Simulation summary

We ran DFT-PBE on α-AlF3 (remark: doubtful) and found that its average volume per atom is 12 Å3/atom. Measurements on it find a volume of 10.90 Å³/atom (diffraction).
We ran DFT (LDA) on ordered Hf0.5Zr0.5N in P-6m2, hexagonal (ε_biax = -0.8% in the (0001) plane) and found that its average volume per atom is 11 Å3/atom.
We ran MACE-MPA-0 (machine-learned potential) on Fe2CoNi in P4mm, tetragonal (+1.5% uniaxial strain parallel to [100]) and found that its average volume per atom is 12 Å3/atom.
We ran DFT-PBE on zinc blende WN and found that its average volume per atom is 13 Å3/atom. Experimentally, WN (P-6m2) has a volume of 10.23 Å³/atom (diffraction).
When HfNbO4 in P-4m2, tetragonal (at p = 20 GPa) is calculated with DFT-PBEsol, the average volume per atom is 10 Å3/atom.
We ran DFT-PBEsol on Cs3Bi2 in C2/c (-0.5% uniaxial strain along [100]) and found that its average volume per atom is 50 Å3/atom. As measured, unstrained Cs3Bi2 (C2/c) has a volume of 50.91 Å³/atom (293 K, diffraction).
When Ga5AlN6 in R3, rhombohedral (+0.5% uniaxial strain parallel to [0001]) is calculated with GFN1-xTB (tight binding), the average volume per atom is 13 Å3/atom.
We ran rev-vdW-DF2 on InB3N4 in Imm2, orthorhombic (at p = 3 GPa) and found that its average volume per atom is 11 Å3/atom.
We ran DFT-PBEsol on L12 PtNi3 and found that its average volume per atom is 12 Å3/atom.
When LiIrF6 in R-3, rhombohedral is calculated with DFT-PBE, the average volume per atom is 14 Å3/atom. As measured, it has a volume of 12.60 Å³/atom (diffraction).
We ran CHGNet 0.3.0 (machine-learned potential) on Ta3VO8 in P2/m, monoclinic (ε_biax = +2% in the (001) plane) and found that its average volume per atom is 12 Å3/atom.
We ran DFT-PBE on HfZrGe2O8 in P2, monoclinic and found that its average volume per atom is 13 Å3/atom.
When WMoGe2Si2 in Cm is calculated with DFT-PBE, the average volume per atom is 15 Å3/atom.
We ran PBE+D3(BJ) on AlB5P6 in P-62m, hexagonal (at p = 6 GPa) and found that its average volume per atom is 14 Å3/atom.
When ordered Ge0.25Si0.75 in P-6m2, hexagonal (ε_biax = +1.5% in the (11-20) plane) is calculated with optB88-vdW, the average volume per atom is 22 Å3/atom.
We ran PET-OMat-S+D3(BJ) (machine-learned potential) on trigonal Te in P3_121, trigonal (ε_biax = -1.6% in the (0001) plane) and found that its average volume per atom is 32 Å3/atom. In the lab, unstrained Te (P3121) shows a volume of 33.99 Å³/atom (diffraction).